| Formula | Space group | System | measured | Theory | Remark | Highest-frequency Γ mode without LO–TO splitting [cm⁻¹] |
|---|---|---|---|---|---|---|
| Li3La | Fm-3m | - | - | DFT (PBE) | without LO-TO splitting | 275 |
| Al5InN6 | P31m | -1.5% biaxial strain in the (0001) plane | - | DFT (PBE) | without LO-TO splitting | 764 |
| HfTa3C4 | Pm-3m | (111) biaxial strain, ε = +3% | - | SevenNet-0 (machine-learned potential) | without LO-TO splitting | 554 |
| ordered Mg0.5Zn0.5S0.75Se0.25 | P3m1 | (0001) biaxial strain, ε = -0.8% | - | DFT (PBEsol) | without LO-TO splitting | 381 |
| ordered AlP0.5As0.5 | R3m | (0001) biaxial strain, ε = -2.4% | - | DFT (PBEsol) | without LO-TO splitting | 434 |
| InN (indium nitride) | - | (10-10) biaxial strain, ε = -1% | InN (F-43m): highest zone-centre phonon = 457 cm⁻¹ (film, Raman scattering) | DFT (PBE) | without LO-TO splitting | 547 |
| CuAl3 | C2/m | - | - | MACE-MPA-0 (machine-learned potential) | without LO-TO splitting | 308 |
| CdAs2 (cadmium diarsenide) | I4122 | (001) biaxial strain, ε = +2% | - | PW91 | without LO-TO splitting | 250 |
| rocksalt titanium carbide | - | (001) biaxial strain, ε = -0.75% | - | DFT (PBEsol) | without LO-TO splitting | 560 |
| HfSiO4 (hafnium silicate) | I41/amd | shear strain of +3.38% between the [100] and [001] directions | unstrained HfSiO4 (I41/amd): highest zone-centre phonon = 1018 cm⁻¹ (Raman spectroscopy) | DFT (r2SCAN) | without LO-TO splitting | 1029 |
| Pb2CdSeTe2 | P-3m1 | - | - | PET-OMat-S (machine-learned potential) | without LO-TO splitting | 129 |
| ordered GaTe0.5Se0.5 | - | 2D form, +3% uniaxial strain along the shortest lattice vector | - | DFT (PBE) | without LO-TO splitting | 279 |
| AlVTe4 | I-4 | - | - | DFT (PBEsol) | without LO-TO splitting | 318 |
| Co3PtGeSi3 | R3 | - | - | PET-OMat-S (machine-learned potential) | without LO-TO splitting | 379 |
| ordered Si0.5Ge0.5 | P3m1 | - | Si0.5Ge0.5 (diamond-type random alloy, Fd-3m): highest zone-centre phonon = 490 cm⁻¹ (film, 300 K, Raman scattering) | PET-MAD-S 1.6 (machine-learned potential) | without LO-TO splitting | 485 |
| Sc3InO6 | Pc | - | - | SevenNet-0+D3(BJ) (machine-learned potential) | without LO-TO splitting | 621 |
| IrV2RuO6 | R3 | - | - | PET-OMat-S (machine-learned potential) | without LO-TO splitting | 593 |
| AgBiPI | R3m | - | - | r²SCAN+D4 | without LO-TO splitting | 260 |
| InGaN2 | P3m1 | - | - | DFT (PBEsol) | without LO-TO splitting | 680 |
| Zr2Si4CGe5 | P3m1 | - | - | PET-OMat-S (machine-learned potential) | without LO-TO splitting | 681 |
| ScY2Al2N5 | C2/m | - | - | PET-OMat-S (machine-learned potential) | without LO-TO splitting | 620 |
| Y2GeSiO7 | Cm | - | - | DFT (r2SCAN) | without LO-TO splitting | 1032 |
| NaInO2 (sodium indate) | R-3m | - | - | PET-OMat-S (machine-learned potential) | without LO-TO splitting | 520 |
| sylvanite AuAgTe4 | - | -0.75% axial strain in the [010] direction | unstrained AuAgTe4 (P2/c): highest zone-centre phonon = 158 cm⁻¹ (300 K, polarized Raman) | DFT (r2SCAN) | without LO-TO splitting | 170 |